* CsNa2AuS2 [Pnnm, no. 58], gallium substituting for sodium: the study of a defect in HSE06 (with r²SCAN+rVV10's lattice and size correction) HSE06 donor ionization energy 1.76 eV, deepest defect transition level measured from the nearer of the VBM and CBM (HSE06) 1.42 eV
* Rb2C2O4 [Pbam]: r2SCAN meta-GGA shear modulus 12 GPa, Young's modulus E 31 GPa
* MgCd2ZnS4(102) surface [I-42m, no. 121]: r²SCAN+rVV10 VBM depth below vacuum 6.4 eV
* Cu2SnSeS2 [Cc]: HSE06 hybrid DFT calculated E_g (direct) 0.74 eV, bandgap calculated with spin–orbit coupling (SOC) 0.74 eV, crystal density 5.03 g/cm3, decomposition energy (negative if stable) -6 meV/atom
* Ba3La4O9 [R3], interstitial Mg: the study of a defect (r²SCAN, against HSE06's band edges) defect formation energy E_f (E_F at midgap, most favorable chemical potentials) -0.97 eV, formation energy of the interstitial with the Fermi level at midgap, referenced to the pure element -1.46 eV
* Mg36FeIr17 [P4/mmm, no. 123]: r2SCAN meta-GGA crystal density 7.73 g/cm3, decomposition energy (negative if stable) 40 meV/atom, atomization energy per atom 3.79 eV/atom, total DOS at the Fermi energy 0.29 per eV per atom
* beta-MgMoO4 [C2/m]: r2SCAN meta-GGA net magnetic moment μ 0.0 μB/atom
* Hf3GeC2 [P6_3/mmc, no. 194]: r2SCAN meta-GGA formation energy from the elements -1.0 eV/atom
* PrTaO4 (praseodymium orthotantalate) [P2_1/c, no. 14]: r²SCAN+rVV10 crystal density 8.03 g/cm3, decomposition energy (negative if stable) 11 meV/atom
* NiGa14AlO24 [P1, no. 1]: HSEsol calculated energy gap 2.6 eV
* GaPb4 [I4/m, no. 87]: r2SCAN meta-GGA crystal density 10.30 g/cm3, decomposition energy (negative if stable) 80 meV/atom, atomization energy per atom 2.74 eV/atom, total DOS at the Fermi energy 0.47 per eV per atom
* Ta4Os(01-15) surface [R-3m, no. 166]: r2SCAN meta-GGA surface energy 2.9 J/m2
* ErFe3(BO3)4 [R32]: r²SCAN+U atomic volume 10 A^3/atom; vs lab value: volume = 10.03 Å³/atom (296 K, diffraction)
* Lu3Ni6Si2(110) surface [Im-3m, no. 229], ISPIN = 1: r2SCAN meta-GGA surface energy 1.9 J/m2
* Zr5TaSi4(120) surface [P4/m, no. 83]: r²SCAN+rVV10 work function 4.2 eV
* NdDyTe2 [P6_3mc, no. 186]: r²SCAN+rVV10 crystal density 7.73 g/cm3, total DOS at the Fermi energy 0.386 per eV per atom
* Pt2Ge5 [C2/c], (30-1) surface: DFT-LDA surface energy 1.0 J/m2
* Rh2ZnSi(210) surface [Fm-3m, no. 225]: r2SCAN meta-GGA work function 4.6 eV
* Ga2Ge2O7 [P2_1/c, no. 14]: DD-r²SCANH with spin-orbit coupling calculated energy gap 6.1 eV
* Al2S3 [R-3c]: the study of doping limits (r²SCAN, against HSE06's band edges) E_C − E_F at the n-type doping limit 0.64 eV, p-type pinning level E_pin − E_VBM 0.50 eV, higher of the two doping limits, each measured into the gap from its band edge 0.64 eV
* Ho5BTe4 [C2/m, no. 12]: r2SCAN meta-GGA Wulff-shape surface energy Σγ_hkl A_hkl/ΣA_hkl 0.62 J/m2, area fraction of the dominant facet family in the Wulff shape 64 %, flatness of the minimum-surface-energy crystal shape 1.014, elongation of the equilibrium crystal habit 1.17, sphericity of the equilibrium crystal shape 0.85, formation energy of a 5 nm nanoparticle -1.228 eV/atom
* YSeF (yttrium fluoroselenide) [Cmcm, no. 63], (010) face: r2SCAN meta-GGA surface energy 0.4 J/m2
* PbTe2 [I4/mcm, no. 140]: r²SCAN+rVV10 elongation of the equilibrium crystal habit 1, flatness of the minimum-surface-energy crystal shape 1.178, area fraction of the dominant facet family in the Wulff shape 58 %, Wulff-shape surface energy Σγ_hkl A_hkl/ΣA_hkl 0.35 J/m2, formation energy of a 5 nm nanoparticle -0.183 eV/atom, sphericity of the equilibrium crystal shape 0.94
* PbSe2 (lead diselenide) [I4/mcm, no. 140], (301) face: DFT (PBEsol) work function 4.9 eV
* BaCaZnS3 [Pnma, no. 62]: an estimate of Ce³⁺'s light (PBEsol ΔSCF and a learned potential's force constants) estimated Ce³⁺ Stokes shift 0.24 eV, estimated bandwidth of each component of the Ce³⁺ emission doublet at 300 K 192 meV
* Al3AsTe3(001) surface [Cm, no. 8]: HSE06, as a correction to r²SCAN+rVV10 (remark: from the mean of two faces 0.4 eV apart) HSE06-calculated ionization energy (IE) 5.28 eV, HSE06 electron affinity of the most stable surface 4.08 eV
* NaLaS2 (sodium lanthanum sulfide) [I4_1/amd, no. 141]: r²SCAN+rVV10 crystal density 3.73 g/cm3, decomposition energy (negative if stable) -42 meV/atom, atomization energy per atom 5.01 eV/atom
* Mn2FeSn3 [Cmmm, no. 65]: r²SCAN+rVV10 crystal density 7.59 g/cm3, decomposition energy (negative if stable) 3 meV/atom, atomization energy per atom 3.75 eV/atom, total DOS at the Fermi energy 0.37 per eV per atom
* ZnMnGeO4 [R-3, no. 148]: HSE06 hybrid DFT calculated energy gap 3.2 eV
* Co4Pt [I4/m, no. 87]: r²SCAN+rVV10 bulk elastic modulus 216 GPa
* Zr6N [P-3m1], (10-12) surface: r2SCAN meta-GGA surface energy 1.9 J/m2
* D022 titanium trialuminide, Pd in dilute solid solution: r2SCAN meta-GGA solution energy of Pd -1.34 eV, heat of solution of palladium at its solubility limit 0.67 eV, change in crystal volume on incorporating a single palladium impurity -2.0 Å³